DFT results

PET-OMAD-S (machine-learned potential) gives Br2 K1 Li1 (P4/mmm) an atomic volume of 26 A^3/atom. LDA gives C3 Cr2 Nb2 Si1 (P3m1) (+1% equibiaxial strain in (0001)) an atomic volume of 11 A^3/atom. Experiment gives ZnO (P63mc) a volume of 11.90 Å³/atom (293 K, diffraction). LDA gives body-centered tetragonal zinc(II) oxide an atomic volume of 12 A^3/atom. rev-vdW-DF2 predicts that Ca1 O3 Sn1 Zn1 (P4mm) (under 4 GPa) has an atomic volume of 14 A^3/atom. When CaMgSi2O6 (C2/c) is measured, the volume is 10.98 Å³/atom (diffraction). r²SCAN predicts that diopside (calcium magnesium metasilicate) has an atomic volume of 11 A^3/atom. vdW-DF gives Mo2 Nb1 S8 W1 (Imm2) an atomic volume of 20 A^3/atom. PET-MAD-S 1.6 (machine-learned potential) gives I1 Pb2 Sb1 (P4/mmm) an atomic volume of 35 A^3/atom. PBE gives Hg5Sn (R32) an atomic volume of 27 A^3/atom.